crystal & space group & case & method & remark & ω_max(Γ) [cm⁻¹] & measured \\
\hline
F & C2/m, #12 & external pressure of 4.5 GPa & r2SCAN+D3(BJ) & without LO-TO splitting & 1033 & - \\
CsKAuP & P21/m & at 1 GPa & DFT-r2SCAN & without LO-TO splitting & 316 & - \\
MoTa₃W₂ & P4/mmm, #123 & - & PET-OMat-S (machine-learned potential) & without LO-TO splitting & 219 & - \\
1T-S₂Ta & - & uniaxial ε_[112̄0] = +3.6%, ε⊥ = 0 & r2SCAN+D3(BJ) & without LO-TO splitting & 373 & unstrained S2Ta (2H, P63/mmc): highest zone-centre phonon 400 cm⁻¹ (Raman spectroscopy) \\
PtMo2S3Se3 & P3m1 & - & r2SCAN+rVV10 & without LO-TO splitting & 355 & - \\
Bi₂Mg₄NaSb & P4/mmm, #123 & - & DFT-PBEsol & without LO-TO splitting & 264 & - \\
CaLiP & P6₃/mmc, #194 & - & PBEsol+D3 & without LO-TO splitting & 495 & - \\
S₃Zr & P2₁/m, #11 & uniaxial strain ∥ [100]: +0.75% & MACE-MPA-0+D3(BJ) (machine-learned potential) & without LO-TO splitting & 492 & unstrained S3Zr (P21/m): highest zone-centre phonon 525 cm⁻¹ (Raman) \\
N₄Sc₂ZnZr & I4̄, #82 & - & DFT-PBEsol & without LO-TO splitting & 683 & - \\
AlCu₂Pt₂ & I4/mmm, #139 & in the Co₂Cu₂Al lattice & PET-OMat-S (machine-learned potential) & without LO-TO splitting & 416 & - \\
NbTa₃ & Cmcm, #63 & - & PET-OMAD-S (machine-learned potential) & without LO-TO splitting & 189 & - \\
AlPt₆Ta & P4/mmm, #123 & - & PET-OMat-S (machine-learned potential) & without LO-TO splitting & 230 & - \\
AgAl₅Ta₂ & P4/mmm, #123 & - & DFT-PBEsol & without LO-TO splitting & 321 & - \\
CuNi₂Sn & P6₃/mmc, #194 & - & PET-OMat-S (machine-learned potential) & without LO-TO splitting & 245 & - \\
B₂FeV & Amm2, #38 & external pressure of 10 GPa & DFT-HSE06 & doubtful; without LO-TO splitting & 813 & - \\
cubic MgO₂ & - & -3% equibiaxial strain in (001) & GAM & without LO-TO splitting & 880 & - \\
ScInS3 & P21/m & - & DFT (LDA) & without LO-TO splitting & 389 & - \\
Ag₂CdGeSe₂Te₂ & C2, #5 & uniaxial strain ∥ [010]: +1% & DFT-PBEsol & without LO-TO splitting & 247 & - \\
LiO₄RbW & I4̄, #82 & uniaxial strain ∥ [001]: -3.6% & DFT (LDA) & without LO-TO splitting & 958 & - \\
GaGeSbSe & P3m1, #156 & - & rVV10 & without LO-TO splitting & 265 & - \\
GaIn₂Se₂Te & P3m1, #156 & uniaxial strain ∥ [112̄0]: -1.6% & r2SCAN+D3(BJ) & without LO-TO splitting & 260 & - \\
CCdN₂ & R3̄m, #166 & -1.5% equibiaxial strain in (112̄0) & DFT-PBEsol & without LO-TO splitting & 2055 & - \\
As₂AuBa₂In & P6̄m2, #187 & in the Ba₂AgAuAs₂ lattice & SevenNet-0 (machine-learned potential) & without LO-TO splitting & 168 & - \\
GeI₆Sr₂ & R3̄m, #166 & - & PET-OMAD-S+D3(BJ) (machine-learned potential) & without LO-TO splitting & 177 & - \\